DFT results

At the DFT-PBEsol level, an atomically thin sheet of ordered Hf0.75Ti0.25Se2 shows a theoretical minimum direct energy gap of 0.167 eV.

At the GFN1-xTB (tight binding) level, wurtzite SiGe (P63mc) (-1% uniaxial strain along [1-100]) (remark: without LO-TO splitting) shows a highest optical phonon frequency at Γ of 338 cm-1. Measurements on Si0.5Ge0.5 (diamond-type random alloy, Fd-3m) find a highest zone-centre phonon of 490 cm⁻¹ (film, 300 K, Raman scattering).

According to hybrid DFT (HSE06), CdZn5O6 (Cm) has a theoretical minimum direct energy gap of 2.034 eV.

At the DFT-PBEsol level, matlockite-type neodymium oxychloride (+1% uniaxial strain along [100]) shows a magnetic moment of 1.0 μB per atom.

According to DFT (LDA), Ni3Cu3Sn2 (Pm) (-1.5% biaxial strain in the (001) plane) has a theoretical band-gap energy of 0.0 eV.

According to PET-OMat-S (machine-learned potential), TiSiC2 (Cm) has a VRH shear modulus G of 68.50 GPa, a Young's modulus (Voigt–Reuss–Hill average) of 181.9 GPa, a Poisson's ratio (Hill) of 0.327, a longitudinal sound velocity v_l (polycrystalline) of 8.747 km/s, a transverse wave speed c_T in a polycrystalline solid of 4.431 km/s and a Debye temperature from elastic constants of 647.8 K.

According to DFT-PBEsol, CdNi3O4 (C2/m) has a unit cell dimension a of 8.563 angstrom, a length of lattice vector b of 6.082 angstrom, a c lattice constant of 3.025 angstrom, a mass per unit volume of 7.431 g/cm³, an average nearest-neighbor distance of 2.078 angstrom and an angle between the a and c axes of the conventional cell of 90.23 °.

According to DFT-PBE, ordered Ba0.5Ca0.5TiO3 (P4/mmm) (-0.8% biaxial strain in the (110) plane) has a V/N of 12 Å^3/atom.

According to DFT-PBE, Ti3WSi8 (Amm2) (+1% uniaxial strain along [100]) has a unit cell dimension a of 7.229 angstrom, a length of lattice vector b of 3.514 angstrom, a c lattice constant of 13.56 angstrom, a mass per unit volume of 5.324 g/cm³, an average nearest-neighbor distance of 2.507 angstrom and a shortest center-to-vertex distance in the Ti coordination polyhedron of 2.570 angstrom.

According to DFT-PBE, Ti3Pb3S2O2 (C2) has a theoretical band-gap energy of 0.0 eV.

According to DFT-PBEsol, La2PtSiO6 (R-3) has an average DOS within approximately ±0.2 eV of the Fermi level of 0.774 states/eV per atom.

According to SevenNet-l3i5 (machine-learned potential), Co4GeSi3 (P21) (+1.2% uniaxial strain along [010]) has a strain-induced change in total energy of 0.924 meV per atom and a uniaxial tensile stress (negative in compression) of 2.063 GPa.